PET-OMat-S+D3(BJ) (machine-learned potential) gives ScSb3Se4Te2 in Pm a G_VRH of 20.03 GPa, a polycrystalline Young's modulus (Hill) of 50.19 GPa and a Hill-averaged Poisson ratio of 0.253.
DFT-r2SCAN gives Sb on the Te site (next to 4 Cd) in PbCd3Se2Te2 in Cm (site fraction 1/8) a substitutional energy of 1.6 eV.
DFT-r2SCAN predicts that Ti8Ta in I4/mmm has a formation energy per atom of 0.1 eV atom⁻¹.
DFT-r2SCAN predicts that F substituting for O in CuRh2O4 in Fd-3m (1 in 16) (remark: doubtful: the cells may differ in a second way, such as a distortion that only some of them made, so their differences needn't come from the stated change) has an electronic DOS in a window of about ±0.4 eV centered on the Fermi energy of 0.490 states/eV per atom and a degree of spin polarisation around EF of -39.91 %.
r2SCAN-L gives ordered Hf0.5Ti0.5Te in P-62m an electronic DOS in a window of about ±0.4 eV centered on the Fermi energy of 0.407 states/eV per atom.
DFT-PBEsol predicts that Mn2ZnO6 in P-31m has a C13 of 100.9 GPa, a C33 of 191.0 GPa, a C44 of 57.75 GPa, a highest spin magnetic moment among all atomic sites of 1.921 Bohr magnetons, a Hill-averaged Poisson ratio of 0.307 and a longitudinal wave velocity of the polycrystalline aggregate of 7.006 km s⁻¹.
DFT-PBEsol predicts that the (100) face of SmScGe in I4/mmm (8.6 Å slab) has an average nearest-neighbor distance ⟨dNN⟩ of 2.854 angstrom, a separation of the film's two opposite outermost atomic planes of 7.092 angstrom and a min. internuclear distance of 2.697 angstrom.
DFT (LDA) predicts that KHI2 in I4/mcm has an effective mass of electrons of 0.81 m0.
vdW-DF3-opt2 predicts that the (100) face of Cu2HfS2Se in C2/m (9.2 Å slab) (remark: doubtful: it includes the strain energy of another functional's geometry) has a specific surface energy of 0.4 J m-2.
DFT-HSE06 gives Pd2Co8Ni in C2/m (remark: doubtful: the cell isn't fully relaxed) a calculated bandgap of 0.0 eV.
HSE12 predicts that Ti3Ta2NbRu6 in P4mm has an electronic DOS in a window of about ±0.4 eV centered on the Fermi energy of 0.527 states/eV per atom.
DFT-PBEsol predicts that the (101) face of linzhiite (iron disilicide) (11.9 Å slab) has an electronic DOS in a window of about ±0.2 eV centered on the Fermi energy of 0.371 states/eV per atom.
DFT-PBEsol gives ScU3Re8 in P3m1 a net magnetization of 0.1 μ_B/atom.
When NbB2 (P6/mmm) is measured, a = 3.111, c = 3.267 Å (AlB2-type hexagonal, ceramic, X-ray diffraction). DFT-r2SCAN gives AlB2-type niobium diboride in P6/mmm a lattice parameter a of 3.101 angstrom and a unit cell dimension c of 3.324 angstrom.
PET-OMAD-S (machine-learned potential) predicts that Ga substituting for Al (next to 8 Al and 4 Ti) in TiTaAl4 in I-4m2 (1 in 16) has a substitutional energy of -0.1 eV.
r2SCAN-L predicts that Zr on the Ti site in Ti6Rh7Al16 in Fm-3m (site fraction 1/6) has a substitutional energy of -0.5 eV.